Measurements on SiB6 (phase not stated) find a formation enthalpy of -117 kJ/mol. RPBE predicts that cubic silicon hexaboride has an enthalpy of formation of 0.45 eV/atom.
B3LYP predicts that TlPbI3 (thallium lead iodide) (space group Cmcm) has an enthalpy of formation of -0.81 eV/atom.
Experiment gives HfCo (Pm-3m) a formation enthalpy of -95 kJ/mol (experimental value quoted from Guo and Kleppa). B3LYP gives CsCl-type HfCo an enthalpy of formation of -0.50 eV/atom.
In experiments on Bi2Mo2O9 (P21/c), the volume is 14.81 Å³/atom (diffraction). r2SCANh gives Bi2Mo2O9 (space group P21/c) a volume of 14.8 A^3/atom.
Experimentally, SrCN2 (R-3m) has a volume of 17.12 Å³/atom (293 K, diffraction). PBE gives beta-SrCN2 (space group R-3m) a volume of 17.5 A^3/atom.
r2SCANh gives YbPO4 (ytterbium phosphate) (space group I4_1/amd) an Yb spin moment of 0.99 μ_B.
In the lab, TlGaTe2 (I4/mcm) shows a volume of 30.48 Å³/atom (diffraction). r2SCANh gives TlGaTe2 (space group I4/mcm) a volume of 31.7 A^3/atom.
revTPSS predicts that 1T-ZrSe2 (space group P-3m1) has a volume of 26.0 A^3/atom.
In experiments on Fe3Al2Si3O12 (Ia-3d), the formation enthalpy is -5265.5 kJ/mol (almandine, 298 K, assessed for consistency with phase equilibria). B3LYP predicts that Fe3Al2Si3O12 garnet has an enthalpy of formation of -2.67 eV/atom.
PBE+D3 predicts that IrSi3 (iridium trisilicide) (space group P6_3mc) has an enthalpy of formation of 0.03 eV/atom.
LAK gives Au2HfAl (space group Fm-3m) an enthalpy of formation of -0.39 eV/atom.
In the lab, Mg4Ta2O9 (P-3c1) shows a = 5.163, c = 14.035 Å (single crystal, single-crystal X-ray diffraction). r2SCANh gives corundum-type Mg4Ta2O9 a lattice parameter a of 5.145 Å and a cell length c of 13.995 Å.
In the lab, BiVO4 (C2/c) shows a bulk modulus of 150 GPa. vdW-DF-cx gives tetragonal zircon BiVO4 (space group I41/amd) an incompressibility of 120 GPa.
r2SCANh predicts that Heusler Ru2HfSn (space group Fm-3m) has a volume of 16.3 A^3/atom.
PBE+D3 gives EuCd2P2 (space group P-3m1) a volume of 22.2 A^3/atom.
In the lab, BaO (Fm-3m) shows a shear modulus of 36.79 GPa (rock salt, 296 K, adiabatic, Hill average of single-crystal constants, ultrasonic pulse), a Poisson's ratio of 0.287 (rock salt, 296 K, adiabatic, Hill average of single-crystal constants, ultrasonic pulse), a C11 of 125.7 GPa (single crystal, 293 K, ultrasonic) and a C12 of 50.03 GPa (rock salt, 298 K). MS2 predicts that rocksalt barium oxide has an isotropic shear modulus of 37.0 GPa, an isotropic modulus of elasticity E of 95.4 GPa, a polycrystalline Poisson's ratio ν of 0.288, a c11 of 128 GPa, a c12 of 48.2 GPa and a c13 of 48.2 GPa.
When NaCl (Fm-3m) is measured, a = 5.63 Å (X-ray diffraction). rVV10 predicts that halite (sodium chloride) has a lattice parameter a of 5.600 Å.
r2SCAN predicts that CsSbSe2 (space group P2_1/c) has a calculated energy gap of 1.54 eV.
As measured, SrO (Fm-3m) has a formation enthalpy of -141.1 kcal/mol (298 K). BEEF-vdW, with its ensemble's spread predicts that rocksalt strontium oxide (space group Fm-3m) has an enthalpy of formation of -2.83 eV/atom.
In the lab, La2O2(SO4) (C2/c) shows a Debye temperature of 360 K (powder, calorimetric, common value for Y, La and Eu compounds, +/-50 K, heat-pulse calorimetry). PBE+D3 gives La2O2(SO4) (space group C2/c) a longitudinal acoustic velocity (vL) of 5.43 km/s, a speed of sound (shear) of 2.72 km/s and a Debye temperature TD of 378 K.
Experimentally, Mn5Si3 (P63/mcm) has a formation enthalpy of -230.1 kJ/mol. r2SCAN+D4 gives hexagonal Mn5Si3 (space group P63/mcm) an enthalpy of formation of -0.41 eV/atom.
Experimentally, VNi3 (I4/mmm) has a volume of 11.14 Å³/atom (diffraction). PET-OMat (a learned potential that was trained on PBE), at its own relaxed structure and not DFT's predicts that D022 VNi3 (space group I4/mmm) has a volume of 11.2 A^3/atom.
Experimentally, Ag2WO4 (Pnn2) has an optical gap of 3.22 eV (at an unstated temperature, on a commercial sample). r2SCANh predicts that Ag2WO4 (space group Pnn2) has a calculated lowest direct bandgap of 3.06 eV.
Experimentally, BeTe (F-43m) has a smallest direct gap of 4.1 eV (298 K). LC-ωPBE predicts that zincblende beryllium telluride (at the r²SCAN equilibrium geometry) has a calculated lowest direct bandgap of 9.06 eV.
r2SCAN+rVV10 gives K2Hg3Sn2S8 (space group Aea2) a cohesive energy of 3.03 eV/atom.
As measured, Cu6Sn5 (C2/c) has a shear modulus of 35.9 GPa (ultrasonic pulse-echo), a Young's modulus of 85.56 GPa (293 K, static compression test) and a Poisson's ratio of 0.31 (ultrasonic pulse-echo). r2SCANh gives Cu6Sn5 (space group C2/c) an isotropic shear modulus of 48.8 GPa, an isotropic modulus of elasticity E of 125 GPa, a polycrystalline Poisson's ratio ν of 0.280, a c11 of 166 GPa, a c12 of 62.9 GPa and a c13 of 56.4 GPa.
HSE06 predicts that green phase BaTm2CuO5 (remark: 4f moments left out) has a Cu spin moment of 0.71 μ_B.
MS2 gives CaSiN2 (space group Pbca) an enthalpy of formation of -1.28 eV/atom.
When CuI (F-43m) is measured, the highest zone-centre phonon is 133.3 cm⁻¹ (zinc blende (gamma), single crystal, 10 K, first-order Raman scattering). PBEsol predicts that marshite (copper(I) iodide) (remark: without LO-TO splitting) has a highest phonon wavenumber at q = 0 (without LO–TO splitting) of 144 cm⁻¹.
PBE predicts that CsCl-type PdIn has a longitudinal acoustic velocity (vL) of 3.81 km/s, a speed of sound (shear) of 1.66 km/s and a Debye temperature TD of 209 K.
In the lab, CoTa2O6 (P42/mnm) shows an optical gap of 3.22 eV (taking the gap as direct, at an unstated temperature, by diffuse reflectance, on a powder). HSE06 predicts that CoTa2O6 (cobalt tantalate) (space group P4_2/mnm) has a calculated lowest direct bandgap of 4.00 eV.
When FeF2 (P42/mnm) is measured, the bulk modulus is 101 GPa (rutile, ultrasonic). vdW-DF3-opt2 gives rutile iron(II) fluoride (space group P4_2/mnm) an incompressibility of 104 GPa.